Calculations on a sheet of Na2ZrCl6 (space group R-3) (1 layer) with HSE06+D3(BJ) yield a calculated minimum direct band gap of 5.219 eV. Calculations on orthorhombic Cd3SSeTe(1 0 0) surface (space group Imm2, No. 44) (4.4 Å slab) with HSE06@PBE yield a calculated minimum direct band gap of 2.374 eV. Calculations on hexagonal CsScS2(11-20) surface (space group P6_3/mmc, No. 194) (3.8 Å slab) with HISS yield a calculated minimum direct band gap of 4.277 eV. Calculations on trigonal SrMg2As2(11-20) surface (space group P-3m1, No. 164) (8.8 Å slab) with DFT (LDA) yield a calculated minimum direct band gap of 1.117 eV. With TASK, we obtain for monoclinic At2Br (space group C2, No. 5) a calculated minimum direct band gap of 1.388 eV. Calculations on rhombohedral La2ZnPtO6(11-20) surface (space group R-3, No. 148) (11.4 Å slab) with hybrid DFT (HSE06) yield a calculated minimum direct band gap of 2.214 eV. Calculations on monoclinic KAsF6(0 0 1) surface (space group C2/m, No. 12) (8.4 Å slab) with DFT (LDA) yield a calculated minimum direct band gap of 5.716 eV. Calculations on tetragonal Rb2HgO2(1 1 0) surface (space group I4/mmm, No. 139) (5.8 Å slab) with hybrid DFT (HSE06) yield a calculated minimum direct band gap of 3.405 eV. With HISS+SOC, we obtain for monoclinic BiIn2GaS6(0 1 0) surface (space group P2_1/m, No. 11) (5.7 Å slab) a calculated minimum direct band gap of 2.336 eV. In the lab, bulk ZrSe2 (P-3m1) shows a smallest direct gap of 1.61 eV. Calculations on a sheet of ZrSe2 (space group R-3m) (2 layers) with vdW-DF-cx yield a calculated minimum direct band gap of 1.089 eV. Calculations on the (110) surface of Cu2CdSiS2Te2 (space group Fmm2) (11.5 Å film) with DFT-PBEsol yield a calculated minimum direct band gap of 1.081 eV. Calculations on monoclinic Ge3Se2Te(0 1 0) surface (space group P2_1/m, No. 11) (4.0 Å slab) with DFT-PBEsol yield a calculated minimum direct band gap of 1.402 eV. Calculations on cubic CsNa2Bi(1 1 0) surface (space group Fm-3m, No. 225) (8.6 Å slab) with hybrid DFT (HSE06) (remark: doubtful: the gap is so narrow that the bands may be crossed or inverted) yield a calculated minimum direct band gap of 0.064 eV. Calculations on orthorhombic Zn2SnSiN4(0 1 0) surface (space group Pmn2_1, No. 31) (11.2 Å slab) with DFT (r2SCAN) yield a calculated minimum direct band gap of 1.541 eV. With hybrid DFT (HSE06), we obtain for pseudobrookite-type Sc2TiO5(0 0 1) surface (20.0 Å slab) a calculated minimum direct band gap of 5.068 eV. Calculations on a free-standing 2D crystal of hexagonal MoSeTe (space group P6_3mc, No. 186) (2-layer stack) with evGW0@r2SCAN yield a calculated minimum direct band gap of 1.297 eV. With MVS, we obtain for tetragonal B4CO4(1 1 0) surface (space group I-4, No. 82) (16.1 Å slab) a calculated minimum direct band gap of 5.690 eV. Calculations on tetragonal ordered Hg0.2Zn0.8Te(1 0 0) surface (space group I-4m2, No. 119) (6.5 Å slab) with WC yield a calculated minimum direct band gap of 1.644 eV. Calculations on the (010) surface of YScO4 (space group Cm) (7.1 Å film) with HISS yield a calculated minimum direct band gap of 4.837 eV. Calculations on tetragonal ordered Mg0.2Cd0.8Se(1 0 0) surface (space group I-4, No. 82) (19.1 Å slab) with hybrid DFT (HSE06) yield a calculated minimum direct band gap of 1.435 eV. Calculations on the (0 0 1) facet of celestine (SrSO4) (3.4 Å slab) with hybrid DFT (HSE06) yield a calculated minimum direct band gap of 6.017 eV. With hybrid DFT (HSE06), we obtain for tetragonal ZnBr2(1 1 0) surface (space group I-42d, No. 122) (8.2 Å slab) a calculated minimum direct band gap of 4.507 eV. With DFT (r2SCAN), we obtain for Fr2PoCl4Br2 (space group I4/mmm) a calculated minimum direct band gap of 3.519 eV. With hybrid DFT (HSE06), we obtain for rhombohedral ordered Cs0.8K0.2H(11-20) surface (space group R-3m, No. 166) (6.5 Å slab) a calculated minimum direct band gap of 2.832 eV. With HSE12s, we obtain for the (010) surface of MgHgS2 (space group Pna21) (8.1 Å film) a calculated minimum direct band gap of 3.062 eV. Calculations on the (010) surface of Sc6Te2Se (space group C2/m) (3.8 Å film) with hybrid DFT (HSE06) (remark: doubtful) yield a calculated minimum direct band gap of 0.251 eV. Calculations on orthorhombic BaZnOS(1 0 0) surface (space group Pca2_1, No. 29) (6.2 Å slab) with DFT (r2SCAN) yield a calculated minimum direct band gap of 2.608 eV. As measured, Si (phase not stated) has a smallest direct gap of 3.4 eV (4.2 K, at the Γ point). With hybrid DFT (HSE06), we obtain for hexagonal diamond Si (space group P6_3/mmc, No. 194) a calculated minimum direct band gap of 1.683 eV. Calculations on monoclinic K2PbSn2Se4 (space group C2/m, No. 12) with HISS+SOC yield a calculated minimum direct band gap of 1.232 eV. With DFT-PBEsol, we obtain for rhombohedral Cs5CuBi2(11-20) surface (space group R-3m, No. 166) (12.9 Å slab) a calculated minimum direct band gap of 0.281 eV. With hybrid DFT (HSE06), we obtain for orthorhombic ordered Mg0.5Zn0.5Te(0 1 0) surface (space group Pna2_1, No. 33) (13.3 Å slab) a calculated minimum direct band gap of 3.080 eV. As measured, bulk CuBiS2 (Pnma) has a band gap of 1.65 eV. Calculations on rhombohedral CuBiS2(11-20) surface (space group R-3m, No. 166) (6.3 Å slab) with hybrid DFT (HSE06) yield a calculated minimum direct band gap of 1.158 eV.